Compound  Symmetry  Case  Functional  V/N [Å³ per atom]  expt.
Rh5Co  P-3m1  +1% biaxial strain in the (0001) plane  MACE-MPA-0 (machine-learned potential)  14.0  -
rhombohedral In₄Ga₃P₅As₂  R3m, no. 160  -  r2SCAN  19.6  -
cubic perovskite potassium cadmium fluoride  -  -  PET-MAD-S 1.6+D3(BJ) (machine-learned potential)  16.6  KCdF3 (Pnma): volume 16.13 Å³/atom (diffraction)
monoclinic InGaAl₂P₂SbAs  Cm, no. 8  -3% biaxial strain parallel to (010)  PBEsol  23.3  -